Simulation summary

r2SCAN meta-GGA predicts that zirconium hafnium aluminum carbide (ZrHf3Al2C2) (space group P3m1, No. 156) (lattice parameters set to ZrNb3Al2C2 values) has a mean distance to the nearest neighbour of 2.383 Å and a mean distance from the Hf site to its 3 nearest neighbours of 2.207 Å.
HSE06 hybrid DFT gives iridium silicide (IrSi2) (space group I4/mcm, No. 140) a density of states within about 0.2 eV of the Fermi level of 0.243 states/eV per atom, a shear modulus (Hill average) of 94.32 GPa, a Young's modulus (Hill average) of 248.5 GPa, an elastic constant C11 of 417.6 GPa, an elastic constant C12 of 142.2 GPa and an elastic constant C13 of 114.0 GPa.
rVV10 gives Sr2MnO2Cl2 (space group I4/mmm) a net magnetic moment of 0.60 μB per atom.
GGA-PBEsol gives HfGeO4 (space group P21212) a volume of 10.7 Å³ per atom. As measured, HfGeO4 (I41/a) has a volume of 10.34 Å³/atom (diffraction).
WC gives magnesium mercury telluride (MgHgTe2) (space group P3m1, No. 156) a volume of 34.4 Å³ per atom.
r2SCAN meta-GGA gives C54 titanium disilicide (uniaxial ε_[100] = +2.4%, ε_⊥ = 0) a density of states within about 0.2 eV of the Fermi level of 0.344 states/eV per atom, an energy relative to the unstrained cell of 8.074 meV/atom and a uniaxial stress, positive in tension of 7.331 GPa.
MACE-MPA-0 (machine-learned potential) predicts that rubidium sodium phosphide (RbNa2P) (space group Fm-3m, No. 225) (remark: without LO-TO splitting) has a highest zone-center phonon frequency of 153 cm⁻¹.
HSE06 hybrid DFT predicts that lanthanum gold cadmium antimonide (LaAuCdSb2) (space group P3m1, No. 156) (lattice parameters set to LaAuZnSb2 values) (remark: without LO-TO splitting) has a highest zone-center phonon frequency of 168 cm⁻¹.
GGA-PBEsol gives chromium nitride (CrN) (space group P-6m2, No. 187) (remark: without LO-TO splitting) a highest zone-center phonon frequency of 604 cm⁻¹. In the lab, CrN (Fm-3m) shows a highest zone-centre phonon of 403 cm⁻¹ (film, 300 K, far-infrared ellipsometry).
PET-OMat-S (machine-learned potential) predicts that VIrPb intermetallic (space group F-43m, No. 216) has a formation energy of 0.13 eV per atom.
GGA-PBEsol gives silver zinc lead telluride (Ag2ZnPbTe4) (space group I-42m, No. 121) a lowest optical phonon at the zone centre (negative if imaginary) of 32.38 cm⁻¹.
LAK predicts that Al1 B1 Hf1 Pb1 Se6 (space group R3, No. 146) has a volume of 27.0 Å³ per atom.
GGA-PBEsol predicts that Pt1 S3 Se3 Sn2 (space group P1, No. 1) (remark: doubtful: it includes the strain energy of another functional's geometry) has an energy of mixing from Sn2PtSe6 and Sn2PtS6 in the P-31m structure of 1.951 meV/atom.
GGA-PBEsol gives WTaPd4 intermetallic (space group P4/mmm, No. 123) a density of 14.52 g/cm³, a mean distance to the nearest neighbour of 2.743 Å, a lattice constant a of 2.777 Å, a lattice constant c of 11.73 Å and a mean distance from the Ta site to its 12 nearest neighbours of 2.768 Å.
r²SCAN+rVV10 predicts that Ge3 Se2 Sn3 Te4 (space group Cm, No. 8) (pressurized to 4.5 GPa) has a computed band gap of 0.21 eV.
SevenNet-0 (machine-learned potential) predicts that Co2PdNi2 intermetallic (space group C2/m, No. 12) (remark: without LO-TO splitting) has a highest zone-center phonon frequency of 250 cm⁻¹.
PET-OMat-S (machine-learned potential) predicts that Li2Be2PBi (space group P4mm) has a bulk modulus of 49 GPa.
LDA+SOC predicts that BSe (space group P63mc) has a computed band gap of 0.00 eV.
HSE06 hybrid DFT gives Cd1 Se3 Te1 Zn3 (space group Cm, No. 8) a volume of 26.0 Å³ per atom.
GGA-PBEsol predicts that Ca1 Mg2 N1 P1 (space group P4/mmm, No. 123) (remark: without LO-TO splitting) has a highest zone-center phonon frequency of 557 cm⁻¹.
r2SCAN meta-GGA gives TaRuZnNi intermetallic (space group Pmmm, No. 47) a density of states within about 0.2 eV of the Fermi level of 0.600 states/eV per atom, a mean Fermi velocity of 3.266 10⁵ m/s, a Drude plasma energy (mean over directions) of 3.934 eV and a resistivity times mean free path, ρλ (mean over directions) of 13.01 10⁻¹⁶ Ω m².
GGA-PBEsol gives GeSi2 (space group P2/m) (remark: without LO-TO splitting) a highest zone-center phonon frequency of 489 cm⁻¹.
r2SCAN meta-GGA predicts that Al4 B1 Sb5 (space group R3m, No. 160) has a density of states within about 0.2 eV of the Fermi level of 0.032 states/eV per atom.
HSE06 hybrid DFT predicts that MoNi5 intermetallic (space group P-1, No. 2) has a density of states within about 0.4 eV of the Fermi level of 0.571 states/eV per atom.